Crystal; Space group; Case; Functional; Result; experiment
CaLaCrVO6; Pc; -; r2SCAN+U; "ρ 5.55 g/cm3; formation energy with respect to competing phases 11 meV atom⁻¹"; -
Al₅Mn₂Sc; I4/mmm; -; DFT-r2SCAN; cell volume per atom 15.4 Å^3/atom; -
C₄F₁₂S₂; P2₁/c; (110) slab; r2SCAN+D4; surface energy 0.09 J m-2; -
TiS; P63/mmc; -; DFT (LDA); net spin moment 0.00 μB/atom; -
La2Mn3Cu9As7; P-6; -; DFT-r2SCAN; cell volume per atom 16.3 Å^3/atom; volume = 16.37 Å³/atom (173 K, diffraction)
CuGaS₄Sn; Imma; -; r2SCAN+rVV10; incompressibility 89 GPa; -
Sb₃Y₅; P6₃/mcm; -; DFT-r2SCAN; "ρ 6.08 g/cm3; formation energy with respect to competing phases -17 meV atom⁻¹; atomisation energy per atom 4.62 eV atom⁻¹; density of states at the Fermi level 0.61 per eV per atom"; -
Ti4Cr2Ge5; Ibam; (011) surface, no spin; DFT-PBEsol; electron work function 4.28 eV; -